Computed values

* trigonal WMoB (P3m1, #156): PET-OMat-S (machine-learned potential) shear modulus (Hill average) 123.8 GPa, Young's modulus (Hill average) 320.7 GPa, elastic constant C11 428.2 GPa, elastic constant C12 156.4 GPa, elastic constant C13 183.4 GPa, elastic constant C33 448.4 GPa
* monoclinic TiSiN$_2$O (Cc, #9): SevenNet-0+D3(BJ) (machine-learned potential) lowest optical phonon at the zone centre (negative if imaginary) 136.1 cm⁻¹
* rhombohedral TiSiC$_2$ (R3m, #160), -2% biaxial strain in the (0001) plane: PBEsol volume 11.3 Å³ per atom
* NdZn2Si2 (I4/mmm), on the lattice of NdNi2Si2: PBEsol density of states within about 0.2 eV of the Fermi level 1.348 states/eV per atom, spin polarisation near the Fermi level 79.23 %, largest spin moment on one atom 3.095 μB
* TiMoN2 (P-3m1), +3% uniaxial strain along [1-100]: PBE calculated band gap 0.00 eV
* Ga4P3As (Cm): GFN1-xTB (tight binding) volume 22.8 Å³ per atom
* tetragonal Fe$_5$Pt$_3$Ni$_2$ (P4/mmm, #123): PBEsol formation energy -0.11 eV per atom
* orthorhombic W$_2$MoO$_9$ (Cmmm, #65), -1% biaxial strain in the (010) plane: PBE lattice constant a 7.385 Å, lattice constant b 12.93 Å, lattice constant c 3.791 Å, density 5.573 g/cm³, mean distance to the nearest neighbour 1.903 Å, shortest distance from W to its first shell of neighbours 1.896 Å
* hexagonal CoS (P6$_3$/mmc, #194), at 2 GPa: LDA calculated band gap 0.00 eV
* rhombohedral Li$_3$BiS$_3$ (R3c, #161), at 5 GPa: PBEsol volume 16.7 Å³ per atom
* tetragonal FeSi$_2$ (P4/mmm, #123), -1.5% uniaxial strain along [100]: PET-OMat-S (machine-learned potential) energy relative to the unstrained cell 2.792 meV/atom, uniaxial stress, positive in tension -4.788 GPa
* CrI$_2$, 2D form: WC (remark: doubtful) hole mass (harmonic mean over directions) 0.676 m_e
* hcp Pt: AM05 (remark: doubtful) density of states within about 0.2 eV of the Fermi level 1.865 states/eV per atom
* tetragonal CuZn$_2$ScSe$_4$ (I-42m, #121): PBE volume 24.1 Å³ per atom
* 2H-TaS$_2$: optB88-vdW volume 19.7 Å³ per atom [expt.: volume = 19.18 Å³/atom (diffraction)]
* GeBiSbTe4 (No. 166): LDA (remark: doubtful: it includes the strain energy of another functional's geometry) formation energy -0.11 eV per atom